First-principles data

When tetragonal SrCo2Al9 in No. 141 is calculated with r2SCAN, the mass density is 3.86 g/cm^3, the energy relative to competing phases is 89 meV/atom, the E_coh per atom is 3.94 eV atom⁻¹ and the density of states at the Fermi energy is 0.45 per eV per atom. Experimentally, SrCo2Al9 (P6/mmm) has a density of 3.49 g/cm³ (single crystal, measured density).
When trigonal Sc2H2S in No. 164 is calculated with r2SCAN, the mass density is 3.30 g/cm^3, the energy relative to competing phases is -29 meV/atom and the density of states at the Fermi energy is 0.17 per eV per atom.
When monoclinic Cu4MgNb2Te8 in No. 5 (temperature: 600, bands: hse06, carriers: holes, doping: 19) is calculated with phonons at Γ and the response to a field (r2SCAN), the static dielectric constant εs (AMSET input) is 8.4 and the effective polar phonon energy is 18 meV.
We ran r2SCAN on orthorhombic TiMo3N4 in No. 42 and found that its computed electronic band gap is 0.00 eV.
When monoclinic Ta2W3Si10(101) in No. 12 is calculated with r2SCAN, the E_vac − EF is 4.85 eV.
We ran r2SCAN+rVV10 on BaMgSi in P4/nmm and found that its computed electronic band gap is 0.00 eV.
We ran r2SCAN on orthorhombic YbTa2O6 in No. 62 and found that its net magnetic moment μ is 0.00 μ_B/atom.
We ran PBEsol, with the gap widened to HSE06's on rhombohedral YAuS2 in No. 166 (carriers: holes) and found that its electronic part of the relative permittivity after widening the bandgap to that of HSE06 is 5.3 and its static permittivity εs (HSE06-corrected band gap) is 10.3.
When monoclinic NiO2 in No. 12 (gap: G0W0, wavelength: 365, period: 100, width: 30, height: 150) is calculated with Meep, on r2SCAN with the gap of G0W0@r2SCAN, the extinction ratio of the wire-grid polariser at a wavelength of 365 nm is 36.5 dB and the WGP transmission T (λ = 365 nm) is 64 %.
When rhombohedral TlBiGe2Te6 in No. 146 is calculated with r2SCAN+rVV10, the mean atomic volume is 32.8 A^3/atom.
We ran r2SCAN on BeInGaSnAs4 in I-4 and found that its mean atomic volume is 23.8 A^3/atom.
We ran HSE06 on monoclinic Ba2Hf3O8 in No. 12 and found that its computed electronic band gap is 5.70 eV.
We ran phonons at Γ and the response to a field (r2SCAN+rVV10) on cinnabar-type HgTe (temperature: 300, bands: hse06, carriers: holes, doping: 19) and found that its static dielectric constant εs (AMSET input) is 32.7 and its effective polar phonon energy is 9 meV.
We ran r2SCAN on half-Heusler ZrCoSb and found that its net magnetic moment μ is 0.00 μ_B/atom.
When orthorhombic LiGe in No. 74 is calculated with r2SCAN, the mean atomic volume is 17.0 A^3/atom. Measurements on LiGe (I41/a) find a volume of 17.23 Å³/atom (293 K, diffraction).
When orthorhombic LiBaInS3 in No. 63 is calculated with Meep, on r2SCAN with the gap of HSE06, the extinction ratio of the wire-grid polariser at a wavelength of 193 nm is 30.2 dB and the WGP transmission T (λ = 193 nm) is 27 %.